DFT results

[DFT (PBEsol)] ordered AlP0.5Sb0.5 [R3m, rhombohedral] (remark: without LO-TO splitting): highest-frequency Γ mode without LO–TO splitting = 413 cm⁻¹
[DFT (PBEsol)] ordered CdS0.5Te0.5 [R3m, rhombohedral], +2% axial strain in the [1-100] direction: strain energy per atom = 1.392 meV atom⁻¹, σ (uniaxial, tension positive) = 0.873 GPa
[DFT (PBE)] Co3Ag3Sn2 [R3m, rhombohedral], moments aligned ferromagnetically: near-Fermi-level density of states (DOS, window half-width ≈ 0.2 eV) = 0.864 states/eV per atom, spin polarisation near the Fermi level = -51.82 %, maximum site-projected spin moment = 1.734 μB
[DFT (PBE)] AlN [F-43m], +1% biaxial strain in the (111) plane (remark: without LO-TO splitting): highest-frequency Γ mode without LO–TO splitting = 628 cm⁻¹ [experiment: AlN (F-43m): highest zone-centre phonon = 646 cm⁻¹ (film, infrared spectroscopic ellipsometry)]
[GFN1-xTB (tight binding)] hcp Cu [P63/mmc], +3% uniaxial strain along [11-20]: mean atomic volume = 14.1 Å3/atom [experiment: unstrained Cu (Fm-3m): volume = 11.83 Å³/atom (diffraction)]
[DFT (r2SCAN)] WSeTe, atomically thin sheet, in-plane strain: +2.4%, biaxial: average distance from each atom to its closest neighbor = 2.613 Å, geometric thickness (center to center of the outermost atoms) = 3.691 Å, smallest first-neighbour distance of tungsten = 2.550 Å, longest center-to-vertex distance in the W coordination polyhedron = 2.741 Å
[GFN1-xTB (tight binding)] ordered W0.5Mo0.5Se2 [P-6m2, hexagonal], biaxially strained by +0.75% in the (0001) plane: wavenumber of the lowest-lying optical phonon at the Brillouin zone centre (negative if imaginary) = 19.07 cm⁻¹
[DFT (PBE)] ScLuTi2O6 [P-3m1, trigonal], biaxially strained by +2.4% in the (10-10) plane: net magnetization = 0.09 μB/atom
[DFT (r2SCAN)] HfNbN2 [Imma]: near-Fermi-level density of states (DOS, window half-width ≈ 0.4 eV) = 0.367 states/eV per atom
[DFT (PBE)] BeO [F-43m, cubic], biaxially strained by -0.8% in the (111) plane: ε_s = 7.1 [experiment: unstrained BeO (P63mc): static permittivity = 7.35 (293 K, dielectric measurement at 2 MHz)]
[LDA+U] Ni2AlO4 [Fd-3m, cubic]: net magnetization = 0.43 μB/atom
[DFT (PBE)] NiAs-type BaO [P63/mmc], +0.5% biaxial strain in the (0001) plane: wavenumber of the lowest-lying optical phonon at the Brillouin zone centre (negative if imaginary) = 73.15 cm⁻¹, mean clamped-ion dielectric constant = 4.483, direction-averaged n(0) = 2.117, optical birefringence (extraordinary minus ordinary) = 0.053 [experiment: unstrained BaO (Fm-3m): electronic permittivity = 3.9 (square of refractive index), refractive index = 1.98 (at 589.3 nm, 293 K)]